Computed values

We ran DFT (r2SCAN) on Zn6Se2TeS3 in P1 and found that its lowest optical phonon at the zone centre (negative if imaginary) is 59.46 cm⁻¹, its mean electronic relative permittivity is 6.209 and its long-wavelength refractive index (mean over directions) is 2.492.

We ran SOGGA on Tl2Rb3KI6 in C2 (remark: doubtful) and found that its hole mass (harmonic mean over directions) is 0.913 m_e.

When hexagonal MoP is calculated with DFT (r2SCAN), the bulk modulus is 230 GPa. In the lab, MoP (P-6m2) shows a bulk modulus of 213 GPa (WC-type hexagonal, powder, 300 K, high-pressure synchrotron XRD).

When ZnCdMg2Te4 in R3m is calculated with DFT (r2SCAN) (remark: without LO-TO splitting), the highest zone-center phonon is 282 cm⁻¹.

We ran DFT (PBEsol) on SnCrNa2I6 in R3 and found that its density of states within about 0.2 eV of the Fermi level is 0.348 states/eV per atom, its spin polarisation near the Fermi level is 100 % and its largest spin moment on one atom is 3.714 μB.

We ran r²SCAN+D3(BJ) on ordered ZrS1.25Se0.75 in Pm and found that its mean distance from the Zr site to its 6 nearest neighbours is 2.610 Å.

When AlBNP in Pmc21 (+1.5% biaxial strain in the (100) plane) is calculated with hybrid DFT (HSE06), the theoretical smallest direct gap is 1.935 eV.

When BiSc2Se in R-3m is calculated with DFT (r2SCAN), the volume is 23.6 Å³ per atom.

When Al5In2N4As3 in Cm (in the In2Ga5N4As3 lattice) is calculated with DFT (PBEsol) (remark: without LO-TO splitting), the highest zone-center phonon is 663 cm⁻¹.

We ran r²SCAN+D3(BJ) on beta-SrBr2 in Fm-3m and found that its volume is 33.2 Å³ per atom. As measured, SrBr2 (P4/n) has a volume of 32.08 Å³/atom (diffraction).

When TaNbCSe2 in C2/m is calculated with DFT (LDA), the density of states within about 0.2 eV of the Fermi level is 0.191 states/eV per atom.

We ran WC on NaLiSe in F-43m and found that its formation energy is -1.09 eV per atom.